According to PBEsol, Al5PBi2Sb2 (R3m) has a lowest ω_opt(Γ) (< 0 if imaginary) of 27.60 cm^-1.

At the LDA level, PdRhIn2 (Fm-3m) shows a formation energy per atom of -0.47 eV atom⁻¹.

At the HSE06+D3(BJ) level, vulcanite cupric telluride (under biaxial strain of +1.5% in the (001) plane) shows a mean atomic volume of 20.8 A^3/atom. In the lab, unstrained CuTe (Pmmn) shows a volume of 21.37 Å³/atom (diffraction).

At the PBEsol level, ScPdCuGe2 (I-4m2) (-3.6% biaxial strain in the (001) plane, other dimensions held) shows a mean density of states in a window of roughly ±0.2 eV centred on EF of 0.358 states/eV per atom, a ΔE vs. the undeformed cell of 36.54 meV atom⁻¹ and an average in-plane stress (tensile positive) of -11.01 GPa.

At the r2SCAN level, Na2MgZrSe4 (P2/m) (under biaxial strain of -0.5% in the (010) plane) shows a lattice constant a of 6.786 Å, a unit-cell edge length b of 3.946 Å, a lattice parameter c of 7.199 Å, a D_calc of 4.330 g/cm3, an average nearest-neighbor distance of 2.765 Å and a distance from selenium to the closest atom in its first coordination shell of 2.681 Å.

At the HSE06 level, Nb2CSi (P63/mmc) (remark: without LO-TO splitting) shows a top zone-centre optical mode of 632 cm^-1.

At the HISS level, La4Ga2Si3Ge3 (C2) shows a mean density of states in a window of roughly ±0.4 eV centred on EF of 0.300 states/eV per atom.

At the r2SCAN level, ordered Hf0.25Ti0.75Zn (I4/mmm) shows a mean atomic volume of 15.9 A^3/atom.

According to LDA, PdSnF6 (R-3m) has a mean atomic volume of 12.1 A^3/atom.

According to HSE06, HfRuSb (F-43m) has a mean density of states in a window of roughly ±0.4 eV centred on EF of 0.873 states/eV per atom.

According to PBEsol, chalcopyrite cadmium germanium diphosphide (under biaxial strain of -0.5% in the (001) plane) has a mean atomic volume of 22.0 A^3/atom. As measured, unstrained CdGeP2 (I-42d) has a volume of 22.15 Å³/atom (diffraction).

At the PBEsol level, Ti2NbFe2Pd (I4/mmm) shows a bulk elastic modulus of 203 GPa.

At the PBEsol level, Ta3Ti2W (Cmmm) shows a lowest ω_opt(Γ) (< 0 if imaginary) of 80.41 cm^-1.

According to PET-OMat-S (machine-learned potential), SrCdO2 (R-3m) (remark: without LO-TO splitting) has a top zone-centre optical mode of 418 cm^-1.

At the PBEsol level, V3WRu2 (P4/mmm) shows a mean atomic volume of 13.5 A^3/atom.

According to PBEsol, K2LiYI6 (R3) has a mean atomic volume of 39.1 A^3/atom.

At the HSE06 level, Zn8S6SeTe (R3m) shows a calculated energy band gap of 1.11 eV.

At the LDA level, Mg4Zn4S7Se (P3m1) shows a formation energy per atom of -1.14 eV atom⁻¹.

According to PBEsol, AuCu2Zn (P4/mmm) has a lowest ω_opt(Γ) (< 0 if imaginary) of 105.1 cm^-1, an e-ph resistivity at room temperature (I ∥ ab) of 4.406 μΩ cm, a c-axis electron-phonon resistivity at room temperature of 5.618 μΩ cm, an electron-phonon coupling parameter of 0.268 and an electronic mean free path ℓ at room temperature of 18.02 nm.

At the PBEsol level, antiperovskite Sc3InN (Pm-3m) (-3% uniaxial strain along [111]) shows a lowest ω_opt(Γ) (< 0 if imaginary) of 151.8 cm^-1.

At the PET-OMAD-S (machine-learned potential) level, In2Ga2AlAs5 (R3m) shows a lowest ω_opt(Γ) (< 0 if imaginary) of 31.94 cm^-1, a direction-averaged lattice contribution to the thermal conductivity at room temperature of 12.86 W/(m·K), an in-plane (⊥ c) lattice thermal conductivity at room temperature of 14.94 W/(m·K) and a directionally averaged lattice thermal conductivity at room temperature without isotope scattering of 12.93 W/(m·K).

According to PBEsol+DMFT, Ru2B3 (P63/mmc) has a calculated energy band gap of 0.00 eV.

At the r2SCAN+rVV10 level, Hf3ZrTi2Au3Cu3 (Cmm2) shows a mean density of states in a window of roughly ±0.4 eV centred on EF of 0.513 states/eV per atom and an energy of mixing ΔE_mix (reference states: HfTiAuCu and HfZrAuCu, both in space group P4mm) of 9.267 meV atom⁻¹.

At the AM05 level, MgCd2S3 (P-3m1) shows a mean atomic volume of 19.1 A^3/atom.

According to PET-OMAD-S (machine-learned potential), Sr2Au2PSb (Amm2) has a maximum zone-centre phonon frequency ω_max of the modelled cell of 244.8 cm^-1.

At the mBEEF level, TaGe (I41/amd) shows a formation energy per atom of 0.01 eV atom⁻¹.

At the M06-SX level, Cd3Mg2SeTe4 (I-4m2) shows a calculated energy band gap of 2.00 eV.

According to HSE06, Al5N4Sb (R3m) has a mean density of states in a window of roughly ±0.2 eV centred on EF of 0.070 states/eV per atom.

According to OFR2, MnPd2PtO6 (Cmmm) has a formation energy per atom of -0.86 eV atom⁻¹.

At the PBEsol level, TiNb2WP4 (Pmm2) shows a formation energy per atom of -0.98 eV atom⁻¹.

According to PBEsol, α-Si3N4 (P31c) (+1.5% biaxial strain in the (11-20) plane) has a ΔE vs. the undeformed cell of 6.651 meV atom⁻¹ and an average in-plane stress (tensile positive) of 6.690 GPa.

At the r2SCAN level, Cd2Zn3STe4 (R3m) (remark: without LO-TO splitting) shows a top zone-centre optical mode of 307 cm^-1.